## (110) zinc-blende ZnS surface, 9.5-Å-thick slab
DFT (PBEsol) results
electron affinity: 3.62 eV
lab value: electron affinity 3.8 eV ((110) face, photoemission ionisation energy minus band gap)

## Be4TiV [F-43m]
DFT (PBEsol) results
density of states within about 0.4 eV of the Fermi level: 0.645 states/eV per atom
spin polarisation near the Fermi level: -34.93 %
largest spin moment on one atom: 1.378 μB

## Si₃C₅ [P-43m]
DFT (LDA) results
transverse speed of sound in a polycrystal: 8.290 km/s
elastic Debye temperature: 1301 K

## LiBr [I4/mmm], neutral Br-site vacancy, +2% biaxial strain in the (001) plane, 32-atom supercell
DFT (PBEsol) results
calculated widest gap near the Fermi level: 3.406 eV
calculated gap between filled and empty levels: 0.549 eV
lab value: undoped LiBr (rock salt, Fm-3m): band gap 7.6 eV (mostly low-temperature values)

## InGa3O6 [R3], Ge substituting for Ga (site 1 of 3), 1 in 12
MACE-MPA-0 (machine-learned potential) results
substitution energy: 1.04 eV

## ZrTi4N5 [Immm]
DFT (r2SCAN) results
density of states within about 0.2 eV of the Fermi level: 0.403 states/eV per atom

## TiMoAl6 [C2/m], Pb substituting for Mo, 1 in 6
r2SCAN+rVV10 results
density of states within about 0.4 eV of the Fermi level: 0.328 states/eV per atom

## Mn₂Fe₃, (001)-cut slab, parent-cubic {310} orientation, thickness of about 13 Å, with replacement of the outermost manganese by cobalt
DFT (r2SCAN) results
net moment: 2.02 μB per atom

## MgAl₃B₈ [P6/mmm]
DFT (PBE) results
lattice constant a: 3.025 Å
lattice constant c: 13.29 Å

## (11-20) MoTiC₂ surface [P-6m2], 3.6-Å-thick slab
DFT (PBEsol) results
mean distance to the nearest neighbour: 1.984 Å
distance between the film's outermost nuclei: 2.111 Å
shortest distance between two atoms: 1.931 Å

## (11-20) Au₂CuSn₃ surface [R-3c], 3.7-Å-thick slab
DFT (PBE) results
work function: 4.15 eV

## ordered In₀.₅Ga₀.₅AlO₃ [R3], substitutional W on the In site, 1 out of 4
DFT (PBE) results
substitution energy: 2.19 eV

## HfSn₂, (0001)-cut slab, thickness ≈ 13 Å, Sb substituted for the outermost Sn
vdW-DF-C09 results
calculated band gap: 0.00 eV

## (11-20) CoCu surface [P-6m2], 9.9-Å-thick slab
RPBE results
density of states within about 0.2 eV of the Fermi level: 1.012 states/eV per atom
spin polarisation near the Fermi level: -69.45 %
largest spin moment on one atom: 1.818 μB

## (110) YPbPS surface [P4/mmm], 11.5-Å-thick slab
DFT (PBEsol) results
remark: doubtful
density of states within about 0.2 eV of the Fermi level: 0.097 states/eV per atom

## ordered Mg₀.₅Hg₀.₅S [R3m], neutral Mg-site vacancy, supercell size: 28 atoms
DFT (PBE) results
remark: doubtful: the moment doesn't fit the electron count, so bands are partly filled on this k-mesh
net spin moment of the cell: 0.671 μB
largest spin moment on one atom: 0.074 μB

## In6PAs5 [Pm]
DFT (PBE) results
calculated gap between filled and empty levels: 0.000 eV

## TiNbC₂ [R-3m]
PET-MAD-S 1.6 (machine-learned potential) results
volume: 10.7 Å³ per atom

## Pd₃Ga₇ [Im-3m], neutral Ga on the Pd site, 40-atom supercell, Ga-rich conditions
DFT (r2SCAN) results
defect formation energy: 0.37 eV

## TaSiC₂ [P6₃mc], neutral Ta-site vacancy, 32-atom cell, μi = μi(pure element)
PET-OMat-S (machine-learned potential) results
defect formation energy: 3.22 eV

## (11-20) ordered AlP₀.₂As₀.₆Sb₀.₂ surface [R3m], 4.0-Å-thick slab
PBE+D3(BJ) results
electron affinity: 3.67 eV

## FeAl [Pm-3m], (110) surface, 8.0 Å film
DFT (PBEsol) results
mean distance to the nearest neighbour: 2.474 Å
distance between the film's outermost nuclei: 6.514 Å
shortest distance between two atoms: 2.459 Å

## FeCo₂, (0001)-cut slab, parent-cubic {111} orientation, thickness of about 12 Å, with replacement of the outermost cobalt by platinum
DFT (PBE) results
density of states within about 0.2 eV of the Fermi level: 0.751 states/eV per atom
spin polarisation near the Fermi level: -55.66 %
largest spin moment on one atom: 2.709 μB

## (100) LiNiO₂ surface [C2/m], 7.1-Å-thick slab
DFT (PBEsol) results
surface energy: 1.22 J/m²